{"compound": "tetragonal ZrGa₄", "space_group": "P4/mmm", "method": "DFT-r2SCAN", "cell volume per atom [Å³/atom]": 18}
{"compound": "tetragonal ordered HgTe₀.₂₅Se₀.₅S₀.₂₅", "space_group": "I-42m", "method": "r2SCAN+rVV10", "cell volume per atom [Å³/atom]": 29}
{"compound": "cubic lithium orthoantimonate (Li₃SbO₄)", "space_group": "I-43m", "observed": "Li3SbO4 (P2/c): volume 9.49 Å³/atom (293 K, diffraction)", "method": "DFT-r2SCAN", "cell volume per atom [Å³/atom]": 9}
{"compound": "orthorhombic perovskite SrRhO₃", "method": "DFT-r2SCAN", "cell volume per atom [Å³/atom]": 12}
{"compound": "brannerite-type MgV2O6", "space_group": "C2/m", "observed": "volume 11.28 Å³/atom (diffraction)", "method": "r2SCAN+rVV10", "cell volume per atom [Å³/atom]": 11}
{"compound": "hexagonal Hf₅Ge₃B", "space_group": "P6₃/mcm", "method": "DFT-r2SCAN", "cell volume per atom [Å³/atom]": 17}
{"compound": "orthorhombic ordered SnTe₀.₂₅Se₀.₇₅", "space_group": "Cmc2₁", "method": "r2SCAN+rVV10", "cell volume per atom [Å³/atom]": 29}
{"compound": "cubic LiSr₄B₃N₆", "space_group": "Im-3m", "observed": "volume 14.80 Å³/atom (diffraction)", "method": "DFT-HSE06", "cell volume per atom [Å³/atom]": 15}
{"compound": "triclinic La₂Y₆₈Hf₃Mo₁₁O₁₄₄", "space_group": "P-1", "method": "DFT-r2SCAN", "cell volume per atom [Å³/atom]": 13}
{"compound": "tetragonal Sr₁₀Ca₂Ga₄Al₁₀O₃₂Te", "space_group": "I-4", "method": "DFT-r2SCAN", "cell volume per atom [Å³/atom]": 16}
{"compound": "tetragonal CdB₁₄As₄P₁₂", "space_group": "P-42m", "method": "DFT-PBEsol", "cell volume per atom [Å³/atom]": 13}
{"compound": "triclinic BPO₄NH₃", "space_group": "P1", "method": "r2SCAN+D4", "cell volume per atom [Å³/atom]": 9}
{"compound": "tetragonal CsNbN₂", "space_group": "I-42d", "method": "r2SCAN+rVV10", "cell volume per atom [Å³/atom]": 21}
{"compound": "Se4S", "space_group": "C2", "method": "DFT-r2SCAN", "cell volume per atom [Å³/atom]": 29}
{"compound": "Cs2Ni33Ge15", "space_group": "P-3m1", "method": "r2SCAN+rVV10", "cell volume per atom [Å³/atom]": 13}
{"compound": "orthorhombic CsTh₂I₅", "space_group": "Pbcm", "method": "r2SCAN+rVV10", "cell volume per atom [Å³/atom]": 40}
{"compound": "hexagonal indium manganite", "space_group": "P6₃cm", "method": "DFT-r2SCAN", "cell volume per atom [Å³/atom]": 11}
{"compound": "triclinic lithium metavanadate (LiVO₃)", "space_group": "P-1", "method": "r2SCAN+U", "cell volume per atom [Å³/atom]": 12}
{"compound": "tetragonal RhIrP", "space_group": "P4/nmm", "method": "DFT-r2SCAN", "cell volume per atom [Å³/atom]": 14}
{"compound": "monoclinic Li₄BaSrCaSi₂N₆", "space_group": "C2", "method": "DFT-r2SCAN", "cell volume per atom [Å³/atom]": 12}
{"compound": "tetragonal BaCa₁₀Y₂Hf₁₆Cu₆Te₁₂Se", "space_group": "P4/mmm", "method": "DFT-r2SCAN", "cell volume per atom [Å³/atom]": 26}
{"compound": "Ag3SF", "space_group": "P1", "method": "r2SCAN+rVV10", "cell volume per atom [Å³/atom]": 16}
{"compound": "trigonal YCuTe₂", "space_group": "P-3m1", "method": "r2SCAN+D4", "cell volume per atom [Å³/atom]": 29}
{"compound": "monoclinic Cu₂ZnSiSe₂S₂", "space_group": "C2", "method": "DFT-r2SCAN", "cell volume per atom [Å³/atom]": 19}
{"compound": "rhombohedral Ca₃Cu₄WO₈", "space_group": "R-3m", "method": "DFT-HSE06", "cell volume per atom [Å³/atom]": 15}
{"compound": "trigonal Cs₂Sc₆GeTe₈", "space_group": "P-31m", "method": "r2SCAN+rVV10", "cell volume per atom [Å³/atom]": 33}
{"compound": "Cs4PdTe2Br2", "space_group": "Cmmm", "method": "r2SCAN+rVV10", "cell volume per atom [Å³/atom]": 38}
{"compound": "rhombohedral KZr₃O₂N₂", "space_group": "R-3m", "method": "DFT-r2SCAN", "cell volume per atom [Å³/atom]": 13}
{"compound": "Ta3W2Sn", "space_group": "P4/nmm", "method": "r2SCAN+rVV10", "cell volume per atom [Å³/atom]": 18}
{"compound": "Y3N2H3", "space_group": "R-3m", "method": "SCAN", "cell volume per atom [Å³/atom]": 11}
{"compound": "orthorhombic Y₂ZnSe₄", "space_group": "Pnma", "method": "r2SCAN+rVV10", "cell volume per atom [Å³/atom]": 27}
{"compound": "monoclinic W₃Te₂Se₄", "space_group": "C2/m", "method": "r2SCAN+rVV10", "cell volume per atom [Å³/atom]": 23}